{"formula": "hcp Sn", "sg": "P63/mmc", "case": "started as hcp", "xc": "GGA-PBEsol", "density of states within about 0.2 eV of the Fermi level [states/eV per atom]": 0.515, "mean Fermi velocity [10⁵ m/s]": 12.36, "energy relative to the P63/mmc structure [meV/atom]": -20.86}
{"formula": "Pb₃SSeTe", "sg": "Imm2, no. 44", "xc": "r²SCAN", "calculated smallest direct gap [eV]": 0.806}
{"formula": "Cr₂CN", "sg": "P-6m2, no. 187", "case": "+2.4% biaxial strain parallel to (10-10), zero out-of-plane strain", "xc": "GGA-PBEsol", "density of states within about 0.2 eV of the Fermi level [states/eV per atom]": 0.499, "energy relative to the unstrained cell [meV/atom]": 26.69, "mean in-plane stress, positive in tension [GPa]": 21.42}
{"formula": "Sr₂AlBiO₆", "sg": "Fm-3m, no. 225", "case": "at 6 GPa", "xc": "SCAN", "volume [Å³ per atom]": 12}
{"formula": "MoSSe", "case": "nanosheet, both in-plane lattice constants changed by +2%", "xc": "LDA", "remark": "doubtful", "electron affinity [eV]": 4.3}
{"formula": "GaVS₄", "sg": "Cmcm, no. 63", "case": "(001) in-plane biaxial strain of -1.6%", "xc": "GGA-PBEsol", "energy relative to the unstrained cell [meV/atom]": 3.254, "mean in-plane stress, positive in tension [GPa]": -1.570}
{"formula": "WMoSe₄", "sg": "P2₁/m, no. 11", "case": "+2.4% strain applied along the [100] axis", "xc": "PBE+D3(BJ)", "calculated band gap [eV]": 0.0, "experiment": "Mo0.5W0.5Se2 (monolayer, P63/mmc): optical gap = 1.63 eV (monolayer, 12 K, photoluminescence)"}
{"formula": "Hg₅Se₂Te₃", "sg": "C2, no. 5", "case": "+3% biaxial strain parallel to (001), zero out-of-plane strain", "xc": "Stillinger-Weber (force field)", "energy relative to the unstrained cell [meV/atom]": 17.11, "mean in-plane stress, positive in tension [GPa]": 2.763}